DFT results

[PET-OMAD-S (machine-learned potential)] CsNiCl3-type CsCdBr3, +0.5% uniaxial strain along [0001]: volume per atom = 33.8 A^3/atom; vs measured: unstrained CsCdBr3 (P63mc): volume 34.87 Å³/atom (293 K, diffraction)
[GGA-PBE] TiSiC2 [P6_3mc, #186]: volume per atom = 11.8 A^3/atom
[rVV10] PdTe2 [Pa-3, #205]: volume per atom = 25.8 A^3/atom; vs measured: PdTe2 (P-3m1): volume 23.90 Å³/atom (113 K, diffraction)
[MACE-MPA-0 (machine-learned potential)] Sc2Al3B3N8 [Pm, #6], at 4 GPa: volume per atom = 9.3 A^3/atom
[r2SCAN meta-GGA] Ge3C2Si [P6_3/mmc, #194]: volume per atom = 12.9 A^3/atom
[PBE+U] Ba2YMn3O8 [P4/mmm, #123]: volume per atom = 13.3 A^3/atom
[vdW-DF-cx] O3-type NaCrS2: volume per atom = 17.7 A^3/atom; vs measured: volume 17.67 Å³/atom (4 K, diffraction)
[GGA-PBEsol] ScGaO3 [R3c], -2% uniaxial strain along [0001]: volume per atom = 10.5 A^3/atom
[GGA-PBE] Mg2CdZn5Te8 [R3m, #160]: volume per atom = 31.5 A^3/atom
[GGA-PBE] HfZrO4 [Cmmm], +1.5% biaxial strain in the (001) plane: volume per atom = 13.2 A^3/atom
[DFT-LDA] PtS2 [P-3m1, #164]: volume per atom = 16.7 A^3/atom; vs measured: volume 18.26 Å³/atom (diffraction)
[GGA-PBEsol] Co3Ge2 [P-6m2, #187]: volume per atom = 12.5 A^3/atom
[PET-OMAD-S (machine-learned potential)] BaYAs [I4/mmm, #139], +2% biaxial strain in the (110) plane: volume per atom = 28.2 A^3/atom
[r2SCAN meta-GGA] MgHf2Nb [Pmm2, #25]: volume per atom = 20.9 A^3/atom
[GGA-PBE] Ca3BiPO7 [I4mm]: volume per atom = 14.7 A^3/atom
[PET-OMat-S+D3(BJ) (machine-learned potential)] Al2SeS [P-6m2]: volume per atom = 22.8 A^3/atom
[GGA-PBE] GeSi3O8 [P3, #143], +1% biaxial strain in the (10-10) plane: volume per atom = 17.0 A^3/atom
[GGA-PBEsol] In3NAs2 [Imm2, #44]: volume per atom = 23.2 A^3/atom
[GGA-PBEsol] delafossite CuScO2 [R-3m, #166]: volume per atom = 12.6 A^3/atom; vs measured: volume 12.75 Å³/atom (diffraction)
[DFT-LDA] WMoSe4 [P-6m2, #187]: volume per atom = 19.4 A^3/atom
[GGA-PBE] LaTiO2S [P4/mmm, #123], at 12 GPa: volume per atom = 14.2 A^3/atom
[WC] ZnPbSeTe [P3m1, #156]: volume per atom = 31.2 A^3/atom
[GGA-PBEsol] In5AlN6 [R3, #146]: volume per atom = 14.5 A^3/atom
[GFN1-xTB (tight binding)] PbSi3C2Ge2 [Cmm2, #35]: volume per atom = 17.3 A^3/atom